DFT results

rock-salt SnP (Fm-3m) by revTPSS → computed band gap 0.0 eV
ordered ZnS0.5Se0.5 (P-4m2) by PET-MAD-S 1.6 (machine-learned potential) → volume 21 Å³ per atom
TaWS3Se (P3m1) by PET-OMAD-S (machine-learned potential) (remark: doubtful: it includes the strain energy of another functional's geometry) → formation energy -0.9 eV per atom
cubic diamond (C) by DFT-PBEsol → bulk modulus 451 GPa; vs measured: bulk modulus = 442 GPa (diamond, isothermal)
EuSmCuS3 (Pnma) by PBE+U → lattice constant a 10.52 Å, lattice constant b 3.975 Å, lattice constant c 12.96 Å; vs measured: a = 10.42, b = 3.97, c = 12.802 Å (X-ray powder diffraction, on the paper's own axes)
VO2 (Fm-3m) by HSEsol → largest spin moment on one atom 1.214 μB
SnGeSi2O8 (C2), +1% [100] uniaxial strain by DFT-PBE → lattice constant a 7.346 Å, lattice constant b 7.240 Å, lattice constant c 7.345 Å, density 3.192 g/cm³, mean distance to the nearest neighbour 1.683 Å, shortest distance from O to its first shell of neighbours 1.646 Å
TiVCo2Si2 (P21/m), (001) plane strained biaxially by +1% by DFT (LDA) → lattice constant a 5.982 Å, lattice constant b 3.618 Å, lattice constant c 6.674 Å, density 6.273 g/cm³, mean distance to the nearest neighbour 2.331 Å, shortest distance from Co to its first shell of neighbours 2.227 Å
Mo3ReS8 (P-6m2), at 3 GPa by PBE+D3(BJ) → density of states within about 0.4 eV of the Fermi level 0.247 states/eV per atom
RuCuAl (F-43m) by MS2 → volume 15 Å³ per atom
RuCo4Si10 (I4/mmm) by DFT (r2SCAN) (remark: doubtful: it includes the strain energy of another functional's geometry) → formation energy -0.4 eV per atom
SrV6O16 (Amm2) by PBE+U → formation energy -2.3 eV per atom
LaTiTaO6 (Pna21), (001) plane strained biaxially by -0.75% by PET-OMAD-S+D3(BJ) (machine-learned potential) → energy relative to the unstrained cell 1.376 meV/atom, mean in-plane stress, positive in tension -2.356 GPa
VMnFe4 (P-6m2) by MACE-MPA-0 (machine-learned potential) → lowest optical phonon at the zone centre (negative if imaginary) 39.42 cm⁻¹
InAl3SbAs3 (R3m) by MACE-MPA-0 (machine-learned potential) (remark: without LO-TO splitting) → highest zone-center phonon 340 cm⁻¹
WMo4 (Fmmm) by EAM (force field) → volume 16 Å³ per atom
SrTiO3 (R3m), using the BaTiO3 cell parameters by DFT (r2SCAN) → computed band gap 2.9 eV; vs measured: unstrained SrTiO3 (Pm-3m): band gap = 3.2 eV (bulk)
CoFeSe2 (P-4m2) by DFT-PBE → mean Fermi velocity 3.465 10⁵ m/s
Ge3C (P-3m1) by PW91 (remark: doubtful: it includes the strain energy of another functional's geometry) → formation energy 0.6 eV per atom
BaSnHf2O6 (P4/mmm) by DFT-PBEsol → lowest optical phonon at the zone centre (negative if imaginary) -131.6 cm⁻¹, mean electronic relative permittivity 5.817, long-wavelength refractive index (mean over directions) 2.412, birefringence (extraordinary less ordinary index) -0.046
γ-CuI by r2SCAN+D3(BJ) → volume 27 Å³ per atom; vs measured: volume = 29.08 Å³/atom (diffraction)
SrCaAsI (Pmm2), +1% biaxial strain parallel to (001), zero out-of-plane strain by DFT (r2SCAN) → mean distance to the nearest neighbour 2.965 Å, shortest distance from Ca to its first shell of neighbours 2.809 Å, longest distance from Ca to its first shell of neighbours 2.809 Å
TiNiSi2 (P4/mmm) by MACE-MPA-0 (machine-learned potential) → shear modulus (Hill average) 65.39 GPa, Young's modulus (Hill average) 175.7 GPa, elastic constant C11 247.1 GPa, elastic constant C12 164.3 GPa, elastic constant C13 148.4 GPa, elastic constant C33 268.9 GPa
LaRhGa3 (I4mm) by DFT-PBEsol → volume 19 Å³ per atom